{"compound": "BiSbSe3", "system": "2D form", "method": "HSE06", "calculated VBM–CBM gap [eV]": 1.21}
{"compound": "CdInAlS4", "system": "2D form", "method": "HSE06@PBE", "calculated VBM–CBM gap [eV]": 2.05}
{"compound": "ordered GaTe0.5Se0.5", "system": "2D form, two layers, parallel, Te over Se", "method": "PBE", "calculated VBM–CBM gap [eV]": 0.89}
{"compound": "WSe2", "system": "sheet", "method": "HSE06@PBE", "calculated VBM–CBM gap [eV]": 2.21}
{"compound": "Mg3Zn3S4Se2", "space_group": "R3", "system": "1 + 1 superlattice", "method": "PBE0@PBE", "calculated VBM–CBM gap [eV]": 3.97}
{"compound": "ordered InSb0.75As0.25", "space_group": "Cm, #8", "method": "LDA", "calculated VBM–CBM gap [eV]": 0.00}
{"compound": "MoWS3Se", "space_group": "P3m1", "system": "2 + 2 superlattice", "method": "PBE0@PBE", "calculated VBM–CBM gap [eV]": 1.86}
{"compound": "AgIr", "space_group": "P4/mmm", "system": "1 + 1 superlattice", "method": "TPSS", "calculated VBM–CBM gap [eV]": 0.00}
{"compound": "cubic dimagnesium germanide", "method": "r2SCAN", "calculated VBM–CBM gap [eV]": 0.43, "expt.": "band gap 0.57 eV (optical indirect gap)"}
{"compound": "Sn2SiGeC4", "space_group": "P3m1, #156", "system": "2 + 2 superlattice", "method": "PBEsol+D3(BJ)", "calculated VBM–CBM gap [eV]": 1.09}
{"compound": "CuAu-ordered Ga0.5Al0.5As", "space_group": "P-4m2, #115", "method": "HSE06@PBE", "calculated VBM–CBM gap [eV]": 1.77}
{"compound": "ordered Sc0.5In0.5N", "space_group": "R-3m, #166", "method": "LDA", "calculated VBM–CBM gap [eV]": 1.75}
{"compound": "ordered AlSe0.5S0.5", "system": "2D form, two layers, parallel, Se over Al", "method": "HSE06", "calculated VBM–CBM gap [eV]": 2.51}
{"compound": "cadmium dichloride", "system": "2D form, two layers, parallel, Cl over Cl", "method": "PBE+D3(BJ)", "calculated VBM–CBM gap [eV]": 3.80}
{"compound": "Hf2MoWN4", "space_group": "P-6m2", "system": "1 + 1 superlattice", "method": "LDA", "calculated VBM–CBM gap [eV]": 0.00}
{"compound": "HfZr3C2N2", "space_group": "Cmmm, #65", "system": "1 + 1 superlattice", "method": "LDA", "calculated VBM–CBM gap [eV]": 0.00}
{"compound": "tungsten(IV) sulfide", "system": "2D form, two layers, turned 180°, S over a hollow", "method": "SCAN", "calculated VBM–CBM gap [eV]": 1.55}
{"compound": "CoPt", "space_group": "P4/nmm", "system": "4 + 4 superlattice", "method": "PBE", "calculated VBM–CBM gap [eV]": 0.00, "expt.": "CoPt (phase not stated): band gap 0 eV (metallic, no gap)"}
{"compound": "Al2GeI2", "system": "2D form, two layers, turned 180°, I over I", "method": "r²SCAN+D3(BJ)", "calculated VBM–CBM gap [eV]": 0.00}
{"compound": "Cs2PdC2", "space_group": "P-3m1", "method": "HSE06@PBE", "calculated VBM–CBM gap [eV]": 2.74}
{"compound": "Re6GaIr", "space_group": "P4/mmm, #123", "system": "1 + 1 superlattice", "method": "PBEsol", "calculated VBM–CBM gap [eV]": 0.00}
{"compound": "BST 50/50", "space_group": "P4/mmm, #123", "system": "1 + 1 superlattice", "method": "GW (G0W0 from PBE)", "calculated VBM–CBM gap [eV]": 3.17, "expt.": "Ba0.5Sr0.5TiO3 (alloy, Pm-3m): optical gap 3.2 eV (film, spin-coated at 8000 rpm on Si, annealed at 850 C, Tauc plot from reflectance)"}
{"compound": "BaNi2AsP", "space_group": "Cmme, #67", "system": "2 + 2 superlattice", "method": "WC", "calculated VBM–CBM gap [eV]": 0.00}
{"compound": "InGaSSe", "system": "2D form", "method": "PBEsol+D3", "calculated VBM–CBM gap [eV]": 1.39}